[DFT (r2SCAN)] rhombohedral copper(II) orthophosphate (No. 146): volume = 12 Å³ per atom; vs experiment: Cu3(PO4)2 (P-1): volume 10.82 Å³/atom (diffraction)
[DFT (r2SCAN)] orthorhombic Sc3RhPt2 (No. 65): volume = 17 Å³ per atom
[DFT (r2SCAN)] tetragonal gallium orthoniobate (No. 109): volume = 11 Å³ per atom; vs experiment: GaNbO4 (C2): volume 12.59 Å³/atom (diffraction)
[DFT (r2SCAN)] rhombohedral BaMgRh2 (No. 166): volume = 25 Å³ per atom
[DFT (r2SCAN)] tetragonal CrRhPdPt (No. 99): volume = 14 Å³ per atom
[DFT (r2SCAN)] monoclinic NiCu2 (No. 8): volume = 11 Å³ per atom
[DFT (r2SCAN)] tetragonal YNiRuGa2 (No. 119): volume = 17 Å³ per atom
[r2SCAN+rVV10] HgPuBr6 (C2/m): volume = 33 Å³ per atom
[DFT (r2SCAN)] PuMn2Si2 (I4/mmm): volume = 17 Å³ per atom
[DFT (r2SCAN)] hexagonal K3Ir2H9 (No. 194): volume = 14 Å³ per atom
[DFT (r2SCAN)] tetragonal Sc2Co5GaB2 (No. 127): volume = 11 Å³ per atom
[r2SCAN+rVV10] Fr2NaI (P4/mmm): volume = 60 Å³ per atom